compound; symmetry; case; theory; remark; result; observed
AgAuTe2; C2/m; -; vdW-DF3-opt1; -; "DOS within ~0.2 eV of EF 0.306 states/eV per atom; mean Fermi velocity ⟨vF⟩ 6.057 10⁵ m/s"; -
Na6OTe2; Fm-3m; -; DFT-r2SCAN; -; theoretical energy band gap 1.28 eV; -
NiWO4; P2/c; +2% biaxial strain in the (001) plane; PBEsol0; not the ground state; theoretical energy band gap 4.33 eV; unstrained NiWO4 (wolframite, P2/c): band gap 2.97 eV
Na2YBiTe4; P2/m; +2% biaxial strain in the (100) plane, other dimensions held; evGW@r²SCAN; -; theoretical direct band gap 2.334 eV; -
SrIn2O4; Ama2; -; SevenNet-0 (machine-learned potential); -; atomic volume 18.3 Å3/atom; SrIn2O4 (Pnma): volume 13.10 Å³/atom (diffraction)
InAl3AsBi3; Amm2; -; DFT-r2SCAN; -; lowest zone-centre optic mode frequency (negative when imaginary) 36.94 cm⁻¹; -
In4GaAs2Bi3; R3m; -; DFT-PBEsol; -; ΔHf 0.00 eV atom⁻¹; -
MoSTe; Cm; -1.5% axial strain in the [010] direction; rVV10; -; atomic volume 22.6 Å3/atom; -
BaCa2O3; Immm; -; DFT-HSE06; -; theoretical direct band gap 4.232 eV; -
Ru3RhSn8; P422; -; MACE-MPA-0 (machine-learned potential); without LO-TO splitting; ω_max(Γ) 173 cm⁻¹; -
NaGaO2; R-3m; +3% biaxial strain in the (0001) plane, other dimensions held; PET-OMat-S (machine-learned potential); -; "E(ε) − E(0) 19.19 meV atom⁻¹; mean biaxial stress (tension positive) 8.988 GPa"; -
Ir4Cu3; R3; at 5 GPa; CHGNet 0.3.0 (machine-learned potential); without LO-TO splitting; ω_max(Γ) 197 cm⁻¹; -
Cs2TeO4; I4/mmm; on the lattice of Rb2TeO4; PBEsol0; -; theoretical energy band gap 3.63 eV; -
NaTe; P-1; -; DFT-PBEsol; -; lowest zone-centre optic mode frequency (negative when imaginary) 61.24 cm⁻¹; -
Sc2CCl2; R-3m; -; HSE06+D3(BJ); -; theoretical energy band gap 1.65 eV; -
TiCu3S4; P-43m; -; DFT-PBEsol; doubtful: the average over energy may be far from the value at the Fermi level itself, and can even change the other way; DOS within ~0.2 eV of EF 0.964 states/eV per atom; -
KCl2F; P4/mmm; -; DFT (LDA); -; εs 18.6; -
Al5P2AsN2; I-4m2; -; DFT-PBEsol; -; atomic volume 16.0 Å3/atom; -
Rb3BAs2; C2/c; sheared by +3.6% between the [001] and [010] axes; DFT (LDA); -; "E(ε) − E(0) 1.070 meV atom⁻¹; shear stress 0.298 GPa"; -
cinnabar-type CdTe; -; +0.5% axial strain in the [1-100] direction; DFT (LDA); -; lowest zone-centre optic mode frequency (negative when imaginary) 26.84 cm⁻¹; -
SrAsH; P21/m; +1.6% biaxial strain parallel to (010); DD-RSH-CAM; -; theoretical energy band gap 1.45 eV; -
CsKRb2Li4Te4; I4mm; +0.75% biaxial strain parallel to (001); DFT-HSE06; -; theoretical direct band gap 3.116 eV; -
SrCaAg2Ni2Si4; C222; -; DFT-PBEsol; without LO-TO splitting; ω_max(Γ) 369 cm⁻¹; -
stannite Cu2HgSnS4; -; -2% axial strain in the [110] direction; DFT-HSE06; -; theoretical energy band gap 0.79 eV; unstrained Cu2HgSnS4 (I-42m): band gap 0.83 eV (powder, UV/Vis/NIR diffuse reflectance)